First-principles data

1. Re3B (Cmcm), at 10 GPa: r²SCAN volume per atom 12.1 Å³ per atom; vs measured: Re3B (Cmcm) at ambient pressure: volume = 12.21 Å³/atom (diffraction)